formula	space group	functional	calculated band gap [eV]	measured
alpha-sodium disulfide	P$\bar{6}$2m, No. 189	HSE06@PBE	1.89	-
GaAl$_{3}$O$_{6}$	R3, No. 146	HSE06@PBE	6.30	GaAl3O6 (alloy, R-3c): band gap = 7.88 eV (film, XPS energy-loss onset)